NiS [P4₂/mmc, tetragonal] by DFT-PBE → volume per atom 16 A^3/atom; vs experiment: NiS (R3m): volume = 13.96 Å³/atom (diffraction)
MnNbP₂ [P3̄m1, trigonal] by PET-OMat-S (machine-learned potential) → volume per atom 15 A^3/atom
Cr₃C [Pnma, orthorhombic] by DFT-r2SCAN → volume per atom 10 A^3/atom
La₃NbO₇ [Cmcm, orthorhombic], -2.4% uniaxial strain parallel to [100] by DFT (LDA) → direction-averaged hole mass mh (harmonic mean) 2.256 m0, elastic strain energy 4.565 meV per atom, applied uniaxial stress (σ > 0 for tension) -4.109 GPa
Pb₂ZrSnO₆ [Amm2, orthorhombic], under biaxial strain of -2% in the (100) plane by DFT-r2SCAN → average in-plane stress (tensile positive) -6.227 GPa
Si₂GeO₆ [C222, orthorhombic], under biaxial strain of -2.4% in the (001) plane by DFT-PBEsol → volume per atom 14 A^3/atom
Hf₅ZrN₆ [P2/m, monoclinic], under biaxial strain of -1% in the (001) plane by DFT-PBEsol → electronic DOS in a window of about ±0.4 eV centered on the Fermi energy 0.277 states/eV per atom, elastic strain energy 3.778 meV per atom, average in-plane stress (tensile positive) -5.050 GPa
ZrGeSiO₆ [P2, monoclinic] by DFT-PBE (remark: doubtful) → direction-averaged hole mass mh (harmonic mean) 2.689 m0
Zn2SSe [P63mc], +3% biaxial strain in the (0001) plane by PET-OMat-S (machine-learned potential) → elastic strain energy 15.29 meV per atom, average in-plane stress (tensile positive) 3.520 GPa
Rh₂S₃ [R3̄c, rhombohedral] by DFT-PBE → a 6.002 angstrom, lattice parameter c 15.87 angstrom, crystal density 6.077 g/cm^3, mean NN distance 2.359 angstrom, shortest S–neighbor distance in the first coordination shell 2.359 angstrom, longest S–X distance (X = first-shell neighbor) 2.399 angstrom; vs experiment: Rh2S3 (Pbcn): density = 6.4 g/cm³ (298 K)
ReMoS₂Se₂ [P6̄m2, hexagonal] by DFT-PBE → total magnetic moment per atom 0.1 μB/atom
SnCd₂S₃ [I4/mmm, tetragonal] by PET-OMAD-S (machine-learned potential) (remark: without LO-TO splitting) → top zone-centre optical mode 259 cm-1
W₄Ag [I4/m, tetragonal] by PET-OMAD-S (machine-learned potential) → C44 121.3 GPa, Poisson's ratio (Hill) 0.357, vL (polycrystal) 4.544 km s⁻¹, shear sound speed (polycrystalline) 2.143 km s⁻¹, Debye temperature derived from elastic moduli 285.2 K
zinc blende Si₀.₅Ge₀.₅ by MACE-MPA-0 (machine-learned potential) → polycrystalline shear modulus in the Voigt-Reuss-Hill approximation 42.90 GPa, polycrystalline Young's modulus (Hill) 108.1 GPa, structural energy difference relative to the Pmc21 form 16.44 meV per atom
AgLaW₂Se₈ [I4̄, tetragonal] by PET-OMat-S (machine-learned potential) (remark: without LO-TO splitting) → top zone-centre optical mode 295 cm-1
Sr₂MgWO₆ [I4/m, tetragonal], P = 10 GPa by DFT-PBE → calculated bandgap energy 3.1 eV; vs experiment: Sr2MgWO6 (I4/m) at ambient pressure: band gap = 3.6 eV (powder, diffuse reflectance)